- tetragonal CdAs₂ (space group I4₁22), uniaxially strained by -0.8% along [001]: DFT-LDA volume 23.9 Å³ per atom
- CuAu-ordered GaAlAs₂: GFN1-xTB (tight binding) volume 22.8 Å³ per atom
- triclinic CsKH₂O₂ (space group P1): SevenNet-0 (machine-learned potential) volume 17.4 Å³ per atom
- MgAg2In (space group Fm-3m): HSE volume 19.0 Å³ per atom
- tetragonal LaYV₂O₈ (space group I-4m2), pressurized to 12 GPa: MACE-MPA-0 (machine-learned potential) volume 13.6 Å³ per atom
- hexagonal Pt₆Ge₂Si (space group P-62m): MACE-MPA-0 (machine-learned potential) volume 15.4 Å³ per atom
- orthorhombic Ba₅Sb₄ (space group Cmce): r²SCAN+rVV10 volume 40.7 Å³ per atom
- monoclinic Ba₂Sb₂Se₅ (space group P2₁/c): MACE-MPA-0 (machine-learned potential) volume 33.8 Å³ per atom
- tetragonal ZrTiSb (space group P4/nmm): HSE12s volume 20.3 Å³ per atom
- rhombohedral MgCd₂Zn₂Te₅ (space group R3m): PET-MAD-S 1.6 (machine-learned potential) volume 32.1 Å³ per atom
- tetragonal TiNbVBi (space group I4/mmm): HSEsol+SOC volume 17.4 Å³ per atom
- rhombohedral YInS₃ (space group R3c): GGA-PBEsol volume 23.4 Å³ per atom
- TaNb2WP4 (space group Pmm2): PET-OMat-S (machine-learned potential) volume 15.7 Å³ per atom
- tetragonal Rb₂MnBr₄ (space group I4/mmm): GGA-PBEsol (remark: not the ground state) volume 33.3 Å³ per atom
- hexagonal ScAu₅ (space group P-62m): HSE volume 17.9 Å³ per atom
- rhombohedral Pd₃WSe₅ (space group R3): SOGGA volume 18.0 Å³ per atom
- Ge3Sn (space group R3m): PET-OMAD-S (machine-learned potential) volume 25.7 Å³ per atom
- MgZn2O3 (space group I4/mmm), at 1.5 GPa: r²SCAN volume 9.5 Å³ per atom
- tetragonal Al₄SnAs₂Se (space group I-42m): r²SCAN (remark: doubtful: two programs disagree under PBEsol) volume 24.8 Å³ per atom
- rhombohedral Ti₂CSn (space group R-3m): MACE-MPA-0 (machine-learned potential) volume 15.3 Å³ per atom
- Cr2Mn3Al (space group P4/mmm): GGA-PBEsol volume 11.1 Å³ per atom
- tetragonal BaPdSiGe₂ (space group I4mm): r²SCAN volume 21.1 Å³ per atom
- tetragonal PtPdSi (space group P4/nmm): HISS+SOC volume 14.3 Å³ per atom
- rhombohedral Zr₄CN₃ (space group R-3m), pressurized to 3 GPa: GGA-PBEsol volume 11.9 Å³ per atom
- GaN (space group P42/mnm): GGA-PBEsol volume 11.9 Å³ per atom [measured: GaN (P63mc): volume 11.52 Å³/atom (diffraction)]
- monoclinic Sn₂Se₂S (space group Pm): rVV10 volume 26.1 Å³ per atom
- rhombohedral CaHfO₃ (space group R-3): MS-PBEl volume 13.8 Å³ per atom
- tetragonal ScRhAu₂ (space group P4/mmm), uniaxially strained by +1.5% along [110]: GGA-PBEsol volume 16.2 Å³ per atom
- trigonal BaPbWO₆ (space group P312), pressurized to 4 GPa: GGA-PBEsol volume 15.4 Å³ per atom
- rhombohedral Ti₂GeC (space group R-3m): SevenNet-0 (machine-learned potential) volume 13.6 Å³ per atom
- hexagonal BaHgO₂ (space group P6₃/mmc): MACE-MPA-0 (machine-learned potential) volume 24.8 Å³ per atom [measured: BaHgO2 (P6322): volume 20.59 Å³/atom (diffraction)]
- rhombohedral GaAlSe₃ (space group R32): r²SCAN volume 21.0 Å³ per atom